- SiGe5Sb8 (space group Pm): r2SCAN density of electronic states g(E) within roughly 0.4 eV on either side of the Fermi level 0.355 states/eV per atom
- YLuO3 (space group R32), +1% equibiaxial strain in (11-20): PBE energy relative to the unstrained structure 1.775 meV atom⁻¹, mean in-plane stress σ_∥ (positive = tensile) 2.163 GPa
- BePbAs2 (space group R3m): LDA (remark: doubtful) C44 25.59 GPa
- rhombohedral Sb (space group R-3m): PBEsol volume 29.9 A^3/atom; vs measured: volume 30.21 Å³/atom (299 K, diffraction)
- Pt7FeNi8 (space group Fmmm): PBE volume 13.2 A^3/atom
- TiMoN2 (space group P-3m1), P = 15 GPa: LAK (remark: doubtful) average electron speed at the Fermi level 3.635 10⁵ m/s
- NbRuCN (space group P3m1): PBEsol density of electronic states g(E) within roughly 0.2 eV on either side of the Fermi level 0.612 states/eV per atom, average electron speed at the Fermi level 3.109 10⁵ m/s
- MoB (space group I41/amd): rev-vdW-DF2 density of electronic states g(E) within roughly 0.2 eV on either side of the Fermi level 0.338 states/eV per atom